[DFT (PBE)] ordered InP0.75As0.25 (Amm2, No. 38), Sb substitutional on As, 1 in 4: lattice constant a = 4.264 Å, cell length b = 8.530 Å, lattice parameter c = 12.05 Å, average bond length at the dopant site (4 nearest neighbors) = 2.771 Å, ΔV/V (per-atom volumes) = 1.397 %
[PBE+D4] cubic Laves phase CaAl2: D(E) averaged from about 0.4 eV below to about 0.4 eV above E_F = 0.483 states/eV per atom
[DFT (r2SCAN)] Zr4CN3(010) slab (C2/m, No. 12), 8.0 Å film: D(E) averaged from about 0.2 eV below to about 0.2 eV above E_F = 0.538 states/eV per atom
[PBE+D3(BJ)] ordered Cd0.5Zn0.5S, (11-20) thin film, about 8 Å thick (on the ordered crystal's own axes), with Te for the outermost S: ionisation energy = 5.76 eV
[DFT (LDA)] B11 TiCu(001) slab, 5.8 Å film: work function Φ = 3.55 eV
[SevenNet-l3i5 (machine-learned potential)] BaZnOS (Cmcm, No. 63): average volume per atom = 20.1 Å^3/atom; vs measured: volume = 19.47 Å³/atom (240 K, diffraction)
[MACE-MPA-0 (machine-learned potential)] ordered GeS0.5Se0.5 (Pmn2_1, No. 31), neutral Ge-on-Se antisite defect, 32-atom cell, from the pure elements (remark: doubtful: it includes the strain energy of another functional's geometry): defect formation energy = 1.69 eV
[rev-vdW-DF2] Ge4STeSe2 (Pm, No. 6): enthalpy of formation = -0.27 eV atom⁻¹
[DFT (PBEsol)] Ti2Mo2CN (I-4m2), O substituting for N, 1 in 5: D(E) averaged from about 0.4 eV below to about 0.4 eV above E_F = 0.727 states/eV per atom
[DFT (PBE)] ordered PtGe0.5Si0.5(010) slab (P2_1/m, No. 11), 5.5 Å film: work function Φ = 4.73 eV
[DFT (PBE)] wurtzite ZnSe (P63mc), (11-20) surface, 6.1 Å film: E_surf = 0.29 J/m2; vs measured: ZnSe (F-43m): surface energy = 0.6 J/m² ((110) face, fracture energy, fracture experiments)
[DFT (LDA)] tantalum telluride TaTe4 (P4/mcc, No. 124), (100) facet, 6.6 Å film: work function Φ = 4.99 eV
[SCAN] ordered Hf0.5Zr0.5S2, freestanding sheet: electron affinity χ = 5.23 eV
[vdW-DF] indium manganese oxide InMnO3 (P6_3/mmc, No. 194), neutral O-site vacancy (3-fold site), 30-atom cell, from the pure elements (remark: not the ground state; doubtful: it includes the strain energy of another functional's geometry): defect formation energy = 3.82 eV
[DFT (PBEsol)] D022-TiGa3: lattice constant a = 3.757 Å, lattice parameter c = 8.700 Å; vs measured: a = 3.789, c = 8.734 Å (diffraction)
[DFT (PBEsol)] cubic ZrN: D(E) averaged from about 0.4 eV below to about 0.4 eV above E_F = 0.327 states/eV per atom
[r²SCAN+D3(BJ)-ATM] NaLi3H4 (Pm-3m): enthalpy of formation = -0.40 eV atom⁻¹
[DFT (LDA)] 3C-SiC(110) slab, 4.6 Å film, hydrogen-capped: electron affinity χ = 2.81 eV
[PET-OMat-S+D3(BJ) (machine-learned potential)] Cd2AlGa3Se8 (C2): K_0 = 38 GPa
[PET-MAD-S 1.6 (machine-learned potential)] ordered AlP0.75As0.25(11-20) slab (R3m, No. 160), 3.9 Å film: E_surf = 0.75 J/m2
[DFT (LDA)] Ag2HgSiTe4(100) slab (I-42m, No. 121), 9.3 Å film: E_surf = 0.55 J/m2
[DFT (PBEsol)] MnFeNi2 (P4/mmm) (remark: doubtful: it relaxed to a cell whose proportions differ from the given one's by over 8%): D(E) averaged from about 0.4 eV below to about 0.4 eV above E_F = 1.191 states/eV per atom, spin polarisation near the Fermi level = 18.52 %, maximum site-projected spin moment = 2.578 μ_B
[DFT (LDA)] intermetallic Hf2Cd(001) slab (I4/mmm, No. 139), 13.7 Å film: work function Φ = 4.42 eV
[DFT (PBEsol)] ordered Mg0.5Zn0.5O(010) slab (Pmc2_1, No. 26), 11.2 Å film: E_surf = 1.30 J/m2
[HSE06@PBE] gallium aluminum sulfide GaAlS3 (C2/m, No. 12), (100) facet, 22.7 Å film: ionisation energy = 6.85 eV
[DFT (r2SCAN)] AlGaNAs (P3m1, No. 156): D(E) averaged from about 0.4 eV below to about 0.4 eV above E_F = 0.103 states/eV per atom
[HSEsol] NaAgH2F4(010) slab (C2/m, No. 12), 8.8 Å film: calculated E_g (direct) = 4.678 eV
[DFT (PBEsol)] thortveitite-type Cd2As2O7 (C2/m), (110) surface, 10.9 Å film: electron affinity χ = 5.36 eV
[DFT (PBEsol)] intermetallic TaWCo6 (P-6m2, No. 187): D(E) averaged from about 0.4 eV below to about 0.4 eV above E_F = 0.919 states/eV per atom
[PBE0@PBE] GeSiN2O (Cc, No. 9): calculated E_g = 6.16 eV
[DFT (PBE)] In (Fm-3m): calculated E_g = 0.00 eV; vs measured: In (I4/mmm): band gap = 0 eV (a metal, no gap)
[rVV10] graphite (C) (P63/mmc), neutral O interstitial, 48-atom cell: calculated HOMO-LUMO gap = 0.059 eV